With GGA-PBE, we obtain for a thin film exposing the (100) face of tungsten phosphide (WP) (thickness ≈ 11 Å, Sb substituted for the outermost P) a work function of 4.65 eV.
Calculations on a 2D slab of ordered Hf₀.₅Zr₀.₅SeTe (C2/m, no. 12) (2 ML) with PBE+D3(BJ) yield a work function of 4.90 eV.
Calculations on the (112̄0) facet of platinum ditelluride (PtTe₂) (P3̄m1, no. 164) (4.1 Å slab) with GGA-PBE yield a work function of 3.78 eV. Experiment gives PtTe2 (1T, P-3m1) a work function of 4.65 eV (single crystal, (001) face, ultraviolet photoelectron spectroscopy).
Calculations on the (0 0 1) facet of ε-iron monosilicide (8.8 Å slab) with r²SCAN (remark: doubtful) yield a work function of 4.45 eV.
Calculations on the (110) surface of ScTaGe4 (F222) (6.6 Å film) with WC yield a work function of 4.46 eV.
Calculations on the (1 0 0) facet of Fe5 Mn1 (C2/m, no. 12) (10.2 Å slab) with GGA-PBEsol yield a work function of 4.37 eV.
Calculations on the (112̄0) facet of Ag1 Au1 In1 (R3m, no. 160) (4.7 Å slab) with r²SCAN yield a work function of 4.66 eV.
Calculations on the (0 0 1) facet of FeB-type manganese monoboride (6.1 Å slab) with GGA-PBEsol yield a work function of 4.90 eV.
With GGA-PBE, we obtain for the (001) surface of rock-salt TiN (Fm-3m) (12.7 Å film) a work function of 2.93 eV. Experimentally, TiN (Fm-3m) has a work function of 3.74 eV.
With LDA, we obtain for Ga_Nb in a sheet of Mo1 Nb1 Se4 (25% Ga doping) a work function of 5.60 eV.
Calculations on a 2D slab of Re1 S1 Se1 with GGA-PBEsol (remark: doubtful) yield a work function of 4.20 eV.
With r²SCAN, we obtain for the (001) surface of PtCu2 (P21/m) (12.8 Å film) a work function of 5.20 eV.
With GGA-PBE, we obtain for the (0 0 1) facet of Al4 Cu1 (C2/m, no. 12) (17.8 Å slab) a work function of 4.22 eV.
With LDA, we obtain for the (1 0 0) facet of orthorhombic nickel germanide (Pnma, no. 62) (7.9 Å slab) a work function of 4.88 eV.
Calculations on the (112̄0) facet of C1 Ge1 Si2 (P3m1, no. 156) (5.2 Å slab) with GGA-PBE yield a work function of 4.93 eV.
With AM05, we obtain for the (1 0 0) facet of P2 Ru2 Y1 (I4/mmm, no. 139) (10.0 Å slab) a work function of 3.90 eV.
Calculations on a 2D slab of ordered ZrSSe₀.₅Te₀.₅ (Pm, no. 6) (1 monolayer) with LDA yield a work function of 5.18 eV.
With GGA-PBEsol, we obtain for the (10-10) surface of NiZnSn2 (P-3m1) (14.4 Å film) a work function of 4.39 eV.
Calculations on the (101̄0) facet of Hf1 N3 Zr2 (P3̄m1, no. 164) (5.6 Å slab) with vdW-DF2 yield a work function of 3.63 eV.
Calculations on a (110) film of NiZn (about 12 Å thick, with Mn for the outermost Zn) with GGA-PBE yield a work function of 4.46 eV.
With GGA-PBEsol, we obtain for the (1 0 0) facet of Au3 Cu1 Sn4 (C2/m, no. 12) (10.8 Å slab) a work function of 4.61 eV.
With LDA, we obtain for the (1 0 0) facet of B1 La1 N1 Ni1 (P4/nmm, no. 129) (7.4 Å slab) a work function of 3.23 eV.
With LDA, we obtain for the (010) surface of Ni2GeSi (Pmc21) (11.2 Å film) a work function of 4.49 eV.
With GGA-PBEsol, we obtain for the (1 0 0) facet of MnP-type nickel monosilicide (Pnma, no. 62) (10.4 Å slab) a work function of 4.90 eV. In experiments on NiSi (Pnma), the work function is 4.84 eV (approximate value).
With LDA, we obtain for the (0 1 0) facet of B2 Fe1 Ni1 (Pmn2₁, no. 31) (15.3 Å slab) a work function of 4.82 eV.
With GGA-PBE, we obtain for a 2D slab of S4 V1 Zr1 a work function of 5.75 eV.
With LDA, we obtain for the (1 0 0) facet of Ge2 Ni1 Pd2 Ru1 (P4/nmm, no. 129) (5.5 Å slab) a work function of 4.89 eV.
Calculations on the (0 0 1) facet of Cd2 I1 P3 (C2/c, no. 15) (14.7 Å slab) with revPBE (remark: doubtful: a missing or small moment may come from starting with too little spin, or none) yield a work function of 4.80 eV.
With GGA-PBEsol, we obtain for a thin film exposing the (010) face of cobalt monoboride (CoB) (thickness ≈ 11 Å, Al substituted for the outermost B) a work function of 3.13 eV.
With GGA-PBEsol, we obtain for the (0 0 1) facet of tantalum hemicarbide (Ta₂C) (Pbcn, no. 60) (10.7 Å slab) a work function of 3.62 eV.
Calculations on the (0 1 0) facet of Nb1 O4 Ti1 (Cmmm, no. 65) (6.8 Å slab) with r²SCAN yield a work function of 4.16 eV.
Calculations on the (001) surface of AgPdMn2As2 (P-4m2) (6.5 Å film) with GGA-PBEsol (remark: not the ground state) yield a work function of 4.21 eV.